First-principles data

According to r²SCAN, Cd2SeS (space group P3m1) has a volume of 27.1 Å³ per atom.
According to fully quasi-harmonic phonons in HSE06 (with r2SCAN's k-mesh correction), Y2AlTe (space group Cmcm, no. 63) has a mean linear thermal expansion at 300 K in the full quasi-harmonic approximation by HSE06 of 11.5 10⁻⁶/K.
According to r²SCAN, TcAl2 (space group Fddd, no. 70) has a density of 5.87 g/cm³, an energy above competing phases of 47 meV/atom, a cohesive energy of 4.96 eV/atom and a states at Fermi level of 0.55 per eV per atom.
According to HSE, double perovskite Sr2ZnMoO6 (space group I4/m, no. 87) has a computed band gap of 3.63 eV. In experiments on Sr2ZnMoO6 (I4/m), the band gap is 2.7 eV (powder, diffuse reflectance).
According to r²SCAN, Ir2NbAl (space group Fm-3m, no. 225) has a computed band gap of 0.00 eV.
According to r²SCAN, Y2AgTe (space group R-3m, no. 166) (temperature: 300) (remark: without scattering by electrons; metallic, and in good metals electrons carry most of the heat; the lattice part leaves out scattering by electrons, so may be too high) has a lattice thermal conductivity in its best direction at 300 K by the Boltzmann equation in r2SCAN of 4.15 W/(m K), a mean lattice thermal conductivity with one isotope of each element at 300 K by the Boltzmann equation in r2SCAN of 3.59 W/(m K), a lattice thermal conductivity along a at 300 K by the Boltzmann equation in r2SCAN of 3.30 W/(m K), a lattice thermal conductivity along b at 300 K by the Boltzmann equation in r2SCAN of 3.30 W/(m K) and a lattice thermal conductivity along c at 300 K by the Boltzmann equation in r2SCAN of 4.15 W/(m K).
At the r²SCAN level, NdIrGe (space group Pnma, no. 62) (remark: 4f moments left out) shows a magnetic moment of 0.00 μB per atom.
At the r2SCAN+rVV10 level, As2S5 (space group Fdd2) shows a formation energy of -0.06 eV per atom. In experiments on As2S5 (amorphous), the formation enthalpy is -34.76 kcal/mol (298 K).
According to r²SCAN, the (012) surface of HfNb2Mo (space group Immm) has a surface energy of 2.49 J/m².
At the r²SCAN level, Fe4Zn (space group R-3m, no. 166) shows a largest atomic moment of 2.76 μB, a magnetisation of 1.99 T, a size of the spin polarisation at Fermi level of 36 % and a lead of parallel spins over the best other order of 93 meV per magnetic atom.
At the TASK level, MgGa2SnN4 (space group I-42m, no. 121) shows a computed band gap of 2.26 eV.
At the r2SCAN+rVV10 level, Li2CaSiO4 (lithium calcium silicate) (space group I-42m, no. 121) shows a magnetic moment of 0.00 μB per atom.